According to mBJ, InAsO$_{4}$ (Cmcm, orthorhombic) has an electron effective mass of 0.40 m_0.
According to DD-RSH-CAM, gamma-N has a theoretical band gap E$_{g}$ of 14.83 eV. When N2 (Pa-3) is measured, the optical gap is 8.5 eV (film, 6 K, VUV absorption).
According to PET-MAD-S 1.6 (machine-learned potential), Sr$_{2}$AgAuBi$_{2}$ (Cm, monoclinic) has a volume per atom of 30.0 Å³ per atom.
According to PET-MAD-S 1.6 (machine-learned potential), Li$_{2}$TlPO$_{4}$ (I$\bar{4}$2m, tetragonal) has a volume per atom of 12.4 Å³ per atom.
At the DFT-PBEsol level, AlNbO$_{4}$ (I$\bar{4}$m2, tetragonal) ((001) plane strained biaxially by +2%, remaining dimensions unchanged) shows a theoretical direct band gap of 1.934 eV.
According to HISS, Y$_{2}$Zr$_{2}$Ir$_{4}$AlGa (C222, orthorhombic) has an electronic density of states near the Fermi level (within about 0.4 eV) of 0.480 states/eV per atom.
At the WC+SOC level, Sc2GaAl3 (R-3m) shows an electronic density of states near the Fermi level (within about 0.2 eV) of 0.581 states/eV per atom.
At the DFT (LDA) level, Sr$_{2}$RuGa (R3m, rhombohedral) (3 GPa) shows a volume per atom of 27.6 Å³ per atom.
At the DFT (LDA) level, MgHgS2 (Pmc21) shows an E$_{f}$ of -0.90 eV atom⁻¹.
According to DFT-PBEsol, Al$_{8}$Ge (I4/mmm, tetragonal) has a lowest zone-centre optic mode frequency (negative when imaginary) of 87.03 1/cm.
According to r2SCAN+D3(BJ), 1T-PtS$_{2}$ (+3% equibiaxial strain in (10$\bar{1}$0)) (remark: without LO-TO splitting) has a highest Γ-point phonon frequency of 339 1/cm. Measurements on PtS2 (P-3m1) find a highest zone-centre phonon of 343 cm⁻¹ (film, Raman).
At the r2SCAN+rVV10 level, ZrHf2B6 (P6/mmm) shows a theoretical band gap E$_{g}$ of 0.00 eV.